Computed values

Ni$_{3}$Si (Pm$\bar{3}$m, #221)
functional: r²SCAN+rVV10
magnetic moment: 0.00 μB per atom

PbFe12O19 (P63/mmc)
functional: B3LYP
magnetic moment: 0.62 μB per atom
expt.: saturation moment per atom 0.613 μB (hexaferrite)

scheelite-type PbWO4 (I41/a)
functional: rVV10
elastic constant C33: 96.8 GPa
elastic constant C44: 26.4 GPa
elastic constant C66: 41.5 GPa

KCu$_{4}$AsS$_{4}$ (P2$_{1}$, #4)
functional: HSEsol
lattice constant a: 6.505 Å
lattice constant b: 6.365 Å
lattice constant c: 9.474 Å
cell angle β: 103.26 degrees

K2SiO3 (P21/c)
functional: HSE06+D3
volume: 16.1 Å³ per atom
expt.: volume 16.80 Å³/atom (diffraction)

Tl3AsS4 (Pnma)
functional: LAK
volume: 30.7 Å³ per atom
expt.: volume 27.39 Å³/atom (diffraction)

LiIO3 (P63)
functional: revPBE+D3
lattice constant a: 5.443 Å
lattice constant c: 5.082 Å
expt.: a = 5.481, c = 5.171 Å (α, single crystal)

rocksalt RbI
functional: PBE0
static dielectric constant: 5.4
expt.: static permittivity 4.91 (290 K)

NaIn(TeO3)2 (Pbca)
functional: vdW-DF2
lattice constant a: 8.545 Å
lattice constant b: 14.147 Å
lattice constant c: 10.889 Å
expt.: a = 8.265, b = 13.568, c = 10.673 Å (298 K, diffraction, on the paper's own axes)

Cs$_{2}$W$_{3}$O$_{9}$(TeO$_{3}$) (P6$_{3}$, #173)
functional: LAK, Reuss's bound, as under hydrostatic pressure
bulk modulus: 51 GPa

LiI (Fm-3m)
functional: optB86b-vdW
formation energy: -1.25 eV per atom
expt.: formation enthalpy -271.1 kJ/mol (NaCl type, 298 K)

Mg2GeSe4 (Pnma)
functional: vdW-DF3-opt2
volume: 24.0 Å³ per atom